Calculated properties

r2SCAN+rVV10 run on dhcp La [P63/mmc] finished: formation energy = 0.00 eV/atom
r2SCAN run on RhIrCu2 [P4/nmm] finished: formation energy = 0.01 eV/atom
r2SCAN run on NaCl-type ThN, without spin polarization finished: formation energy = -1.73 eV/atom; vs experimental value: ThN (Fm-3m): formation enthalpy = -391.2 kJ/mol (298.15 K, National Bureau of Standards selected value)
PBEsol run on TlIr2As2 [I4/mmm, #139] finished: formation energy = -0.16 eV/atom
HSE06 run on KBiZn2Se4 [P-3m1] finished: formation energy = -0.79 eV/atom
r2SCAN run on Ru2Ni8PrLa [C222, #21] finished: formation energy = -0.14 eV/atom
r2SCAN run on Al24OsRe23Si24H [P1, #1], without spin polarization finished: formation energy = -0.49 eV/atom
r2SCAN run on TiMoN2 [Pnma] finished: formation energy = -1.18 eV/atom
r2SCAN run on In2Ni3Se [R-3m, #166] finished: formation energy = -0.13 eV/atom
r2SCANh run on ReW7Ca7RbO32 [P-4, #81] finished: formation energy = -2.71 eV/atom
r2SCAN+rVV10 run on UO2(SO4) [P-1] finished: formation energy = -2.36 eV/atom; vs experimental value: UO2(SO4) (phase not stated): formation enthalpy = -1888 kJ/mol (298 K)
r2SCAN+rVV10 run on VNaRb2Se4 [Fddd, #70] finished: formation energy = -1.18 eV/atom
HSE06 run on SnGeO4 [Cmmm, #65] finished: formation energy = -1.64 eV/atom
r2SCAN run on Mo3ON [P-3m1, #164] finished: formation energy = -0.75 eV/atom
PBE0 run on ReDyNa2O6 [P2_1/c, #14] finished: formation energy = -2.22 eV/atom
r2SCAN run on SnCr3N [P-4m2, #115] finished: formation energy = -0.24 eV/atom
r2SCAN run on GdLiSi2N4 [I-4, #82] finished: formation energy = -1.40 eV/atom
r2SCAN run on TlSbO3 [P-31c, #163] finished: formation energy = -1.39 eV/atom
r2SCAN+rVV10 run on Ge2TeSe [Pmc2_1, #26] finished: formation energy = -0.10 eV/atom
r2SCAN run on HfRaSe3 [P6_3/mmc, #194] finished: formation energy = -1.88 eV/atom
r2SCAN+rVV10 run on MnLa2N3 [Immm, #71] finished: formation energy = -1.34 eV/atom
r2SCAN+rVV10 run on TiSi6(BH4)4F24 [R3] finished: formation energy = -2.04 eV/atom
r2SCAN run on Pt4Re [I4/m, #87] finished: formation energy = -0.11 eV/atom
r2SCAN run on A15 Nb3Pt [Pm-3n] finished: formation energy = -0.46 eV/atom
HSE06+D3 run on SeS [P3_221, #154] finished: formation energy = 0.05 eV/atom
HSE06 run on TaAgSiO5 [C2/c, #15] finished: formation energy = -2.40 eV/atom
r2SCAN+rVV10 run on Re3WON7H4 [Pm, #6] finished: formation energy = -0.51 eV/atom
r2SCAN run on Al2Ge2O7 [P-1] finished: formation energy = -2.47 eV/atom
HSE06 run on Ac2BeO4 [P21/c] finished: formation energy = -3.24 eV/atom
r2SCAN run on Ti4C2Bi2O [P-3m1, #164] finished: formation energy = -1.13 eV/atom
r2SCAN run on Nb3MoN5 [Cm] finished: formation energy = -1.02 eV/atom
r2SCAN run on Sc2Ba3O5Cl2 [I4/mmm, #139] finished: formation energy = -3.37 eV/atom